DFT results

1. ScCr2Si2 (space group P2/c): DFT (PBE) enthalpy of formation -0.4 eV/atom
2. tetragonal VNbO₄ (space group I4₁md, #109): PET-OMat-S (machine-learned potential) bulk modulus B 194 GPa
3. pyrochlore La₂Zr₂O₇, +4.5% uniaxial strain along [001], other dimensions held: r2SCAN meta-GGA nearest-neighbor distance averaged over all atoms 2.195 Å, distance from oxygen to the closest atom in its first coordination shell 2.114 Å, longest O bond length in the first coordination shell 2.376 Å
4. Mg4As2O9 (space group P-3), at 2 GPa: DFT (PBEsol) computed band gap 1.5 eV
5. trigonal Cr₂WHfN₄ (space group P3m1, #156), -3% biaxial strain in the (0001) plane, other dimensions held: SevenNet-l3i5 (machine-learned potential) energy difference ΔE with respect to the unstrained lattice 27.05 meV atom⁻¹, mean biaxial stress (tension positive) -16.85 GPa
6. tetragonal Sr₂TiRuO₆ (space group P4/mbm, #127): WC magnetic moment per atom 0.1 Bohr magnetons per atom
7. CdZnS2 (space group P3m1): PBEsol+D3 lowest zone-centre optic mode frequency (negative when imaginary) 51.10 cm^-1
8. BN (space group P-6m2): r2SCAN+rVV10 (remark: without LO-TO splitting) maximum zone-center phonon frequency (no LO-TO splitting) 1367 cm^-1 [measured: BN (hexagonal, AA' stacking, P63/mmc): highest zone-centre phonon = 1366 cm⁻¹ (Raman spectroscopy)]
9. AgPO3 (space group R3m): PBE0@PBE computed band gap 3.9 eV
10. monoclinic Y₂GeSiO₇ (space group Pm, #6): HSE06@PBE computed band gap 6.0 eV
11. Rb2ZrF6 (space group P-3m1): DFT (PBE) lowest zone-centre optic mode frequency (negative when imaginary) -27.28 cm^-1, average high-frequency dielectric constant 2.152, long-wavelength index of refraction (isotropic average) 1.467, signed birefringence (nε − nω) -0.016
12. SnGeSeTe (space group Pmc21), +2% biaxial strain in the (100) plane: r2SCAN+rVV10 me* 0.26 mₑ
13. CdZnW2O8 (space group P2): PET-OMat-S (machine-learned potential) GH 40.62 GPa, E_VRH 109.6 GPa, Voigt-Reuss-Hill Poisson ratio ν_VRH 0.349, longitudinal acoustic velocity (polycrystalline average) 4.837 km/s, aggregate shear-wave velocity VS 2.328 km/s, θD^el 336.3 K
14. rhombohedral InBAs₂ (space group R3m, #160), on the lattice of InBP2: DFT-LDA density of states within about 0.2 eV of the Fermi energy 0.190 states/eV per atom, average band velocity magnitude at EF 4.798 10⁵ m/s
15. CuAu-ordered GaAs₀.₅Sb₀.₅ (space group P4̄m2, #115), +1% uniaxial strain along [001], other dimensions held: DFT (PBE) nearest-neighbor distance averaged over all atoms 2.574 Å, distance from antimony to the closest atom in its first coordination shell 2.663 Å, longest Sb bond length in the first coordination shell 2.663 Å
16. 1T-SnSe₂: GW (G₀W₀@PBE) computed band gap 0.9 eV [measured: band gap = 1.02 eV]
17. tetragonal MnCoAs (space group P4/nmm, #129), +2% biaxial strain in the (001) plane: DFT (PBEsol) magnetic moment per atom 1.1 Bohr magnetons per atom
18. AlN, two-dimensional (2D) nanosheet, +0.8% biaxial strain in its plane: rev-vdW-DF2 electron affinity χ 2.8 eV
19. orthorhombic ordered Ge₀.₃₇₅Si₀.₆₂₅ (space group Amm2, #38), +1.5% biaxial strain in the (001) plane: CHGNet 0.3.0 (machine-learned potential) energy difference ΔE with respect to the unstrained lattice 1.428 meV atom⁻¹, mean biaxial stress (tension positive) 0.677 GPa
20. trigonal Pb₂Zn₂S₃Se (space group P3m1, #156): HSE06@PBE computed band gap 1.5 eV
21. tetragonal Cs₂CdPbBr₆ (space group P4/mmm, #123), -1.5% biaxial strain in the (100) plane: DFT (PBEsol) computed lowest direct bandgap 1.691 eV
22. trigonal K₃NaCr₂O₈ (space group P3̄m1, #164), -2% biaxial strain in the (10-10) plane: DFT (PBEsol) energy difference ΔE with respect to the unstrained lattice 3.213 meV atom⁻¹, mean biaxial stress (tension positive) -1.488 GPa
23. monoclinic LiAlCl₂Br₂ (space group Cm, #8): PBE+D3(BJ) V/N 23 Å³ per atom
24. Sn2SSe (space group Pmm2): DFT-LDA V/N 25 Å³ per atom
25. orthorhombic HfZr₂MoB₈ (space group Pmmm, #47): DFT (PBEsol) unit cell dimension a 3.125 Å, lattice constant b 5.398 Å, c 6.821 Å, calculated density 7.842 g/cm^3, nearest-neighbor distance averaged over all atoms 2.021 Å
26. monoclinic MgCdZnO₃ (space group Cm, #8): DFT (PBE) V/N 14 Å³ per atom
27. MgScS2I (space group I-4m2), +1.5% biaxial strain in the (001) plane, other dimensions held: PBE0 computed band gap 3.8 eV
28. ScSr2NbO6 (space group P4/mmm): DFT (PBEsol) calculated density 5.170 g/cm^3, nearest-neighbor distance averaged over all atoms 2.125 Å, unit cell dimension a 4.027 Å, c 8.100 Å, average nearest-neighbor distance at the 12-coordinate Sr site 2.863 Å
29. cubic Mg₂Pb (space group Fm3̄m, #225), -1% uniaxial strain along [110]: r2SCAN+D3(BJ) V/N 26 Å³ per atom [measured: unstrained Mg2Pb (Fm-3m): volume = 26.38 Å³/atom (293 K, diffraction)]
30. FeSi-type RuSi (space group P2₁3, #198), -2.25% biaxial strain in the (001) plane: DFT-LDA (remark: doubtful: the gap is so narrow that the bands may be crossed or inverted) computed band gap 0.0 eV [measured: unstrained RuSi (P213): band gap = 0.26 eV (electrical transport)]
31. cubic Si₄GeC₃ (space group P4̄3m, #215): DFT-LDA V/N 12 Å³ per atom
32. hexagonal NaCdP (space group P6₃mc, #186): DFT (PBEsol) (remark: doubtful: the gap is so narrow that the bands may be crossed or inverted) computed band gap 0.1 eV